DFT results

GGA-PBEsol run on orthorhombic Ba3SrH4N4 in #44 finished: hole mass (harmonic mean over directions) = 0.805 m_e, shear modulus (Hill average) = 15.02 GPa, Young's modulus (Hill average) = 40.22 GPa, highest zone-centre vibration of the computed cell = 3175 cm⁻¹, energy of mixing from SrHN and BaHN in the Cmcm structure = 10.10 meV/atom, Poisson's ratio (Hill average) = 0.339
DFT-LDA run on orthorhombic ZrTi2O in #65 finished: density of states within about 0.2 eV of the Fermi level = 0.619 states/eV per atom, mean Fermi velocity = 3.100 10⁵ m/s
PET-OMat-S (machine-learned potential) run on In2BN2As in P3m1 finished: formation energy = 0.2 eV/atom
HISS run on orthorhombic Ti2Cr in #63 finished: lowest optical phonon at the zone centre (negative if imaginary) = 58.52 cm⁻¹
GGA-PBEsol run on orthorhombic FePb2 in #69 finished: density = 12.36 g/cm³, mean distance to the nearest neighbour = 2.835 Å, lattice constant a = 5.448 Å, lattice constant b = 9.611 Å, lattice constant c = 9.655 Å, mean distance from the Pb site to its 15 nearest neighbours = 3.306 Å
r²SCAN run on orthorhombic Sn2HfSiO8 in #65 finished: formation energy = -2.5 eV/atom
vdW-DF3-opt2 run on triclinic ZnCdSi2P3As in #1 finished: formation energy = -0.2 eV/atom
SevenNet-l3i5 (machine-learned potential) run on hexagonal Nb4B2SnP in #187 finished: elastic constant C44 = 80.20 GPa, Poisson's ratio (Hill average) = 0.311, longitudinal speed of sound in a polycrystal = 5.734 km/s, transverse speed of sound in a polycrystal = 3.003 km/s, elastic Debye temperature = 402.8 K
r²SCAN run on monoclinic K2CaSn2S4 in #12, (100) plane strained biaxially by +3.6%, remaining dimensions unchanged finished: lowest optical phonon at the zone centre (negative if imaginary) = 45.77 cm⁻¹
HSE run on tetragonal Sn2C3 in #119 finished: computed band gap = 0.8 eV
GGA-PBEsol run on Al4C2SSe in I-4 finished: formation energy = -0.5 eV/atom
HSE run on half-Heusler LaPdBi finished: computed smallest direct gap = 0.873 eV
rev-vdW-DF2 run on rhombohedral CaTl2O2 in #166 finished: volume = 19 Å³/atom
DFT-LDA run on PdB3 in P-6m2 finished: density of states within about 0.2 eV of the Fermi level = 0.305 states/eV per atom, mean Fermi velocity = 5.547 10⁵ m/s
DFT-LDA run on C54 TiGe2 in Fddd, +1% biaxial strain in the (001) plane finished: density of states within about 0.2 eV of the Fermi level = 0.341 states/eV per atom, energy relative to the unstrained cell = 2.166 meV/atom, mean in-plane stress, positive in tension = 2.409 GPa
HSE12s run on monoclinic KRbI2O6 in #6 finished: volume = 18 Å³/atom
MS0 run on tetragonal AlTe in #140 finished: computed band gap = 0.0 eV
r²SCAN+rVV10 run on tetragonal BaSrCa2P2O in #107, uniaxial strain ε = -0.5% along [001] finished: computed band gap = 1.1 eV
rVV10 run on triclinic NICl in #2 finished: volume = 30 Å³/atom
GFN1-xTB (tight binding) run on orthorhombic Al4NAs3 in #38 (remark: doubtful: it relaxed to a cell whose proportions differ from the given one's by over 8%) finished: volume = 18 Å³/atom
CHGNet 0.3.0 (machine-learned potential) run on In3AlP2As2 in P3m1, -4.5% uniaxial strain along [1-100] finished: energy relative to the unstrained cell = 4.135 meV/atom, uniaxial stress, positive in tension = -1.208 GPa
DD-r²SCANH run on tetragonal Cs2LiAuF6 in #139, shear strain of +4.5% between the [110] and [001] directions finished: computed band gap = 6.2 eV
r²SCAN+D3(BJ) run on hexagonal GeSiC2 in #187, at 1.5 gigapascals finished: lattice constant a = 3.140 Å, lattice constant c = 6.701 Å, density = 3.619 g/cm³, mean distance to the nearest neighbour = 1.813 Å, shortest distance from Ge to its first shell of neighbours = 1.813 Å, longest distance from Ge to its first shell of neighbours = 1.813 Å
r²SCAN+D4 run on stibnite Sb2S3 in #62, (001) plane strained biaxially by +4.5%, remaining dimensions unchanged finished: energy relative to the unstrained cell = 21.59 meV/atom, mean in-plane stress, positive in tension = 2.765 GPa
HSE run on orthorhombic TiNiGe in #62, (001) plane strained biaxially by +1.5%, remaining dimensions unchanged finished: computed band gap = 0.0 eV
HISS+SOC run on tetragonal WPt2Cu in #123 (remark: without LO-TO splitting) finished: highest zone-center phonon frequency = 221 cm-1
PET-OMAD-S (machine-learned potential) run on La2CuAuZn4SnGe in Amm2 finished: highest zone-centre vibration of the computed cell = 247.7 cm⁻¹, energy of mixing from La2CuAuZn4Ge2 and La2CuAuZn4Sn2 in the Amm2 structure = -0.712 meV/atom
r²SCAN run on tetragonal LaCoNiP2 in #119 (remark: without LO-TO splitting) finished: highest zone-center phonon frequency = 358 cm-1
r²SCAN run on tetragonal CsRbCa2As2 in #99, at the lattice parameters of CsRbCa2P2 finished: computed band gap = 2.0 eV
optB88-vdW run on rhombohedral BaSrAgGe in #160 finished: volume = 38 Å³/atom
rVV10 run on monoclinic MgGeO3 in #11, biaxially strained by +3.6% in the (001) plane (remark: without LO-TO splitting) finished: highest zone-center phonon frequency = 767 cm-1; vs experiment: unstrained MgGeO3 (R-3): highest zone-centre phonon = 722 cm⁻¹ (powder, Raman and infrared spectroscopy)
GGA-PBEsol run on tetragonal TaHfW4Mo2 in #115 finished: lowest optical phonon at the zone centre (negative if imaginary) = 111.4 cm⁻¹, resistivity from phonons at 300 K (in the basal plane) = 5.062 μΩ cm, resistivity from phonons at 300 K (along c) = 4.938 μΩ cm, electron-phonon coupling constant λ = 0.237, electrons' mean free path at 300 K = 16.99 nm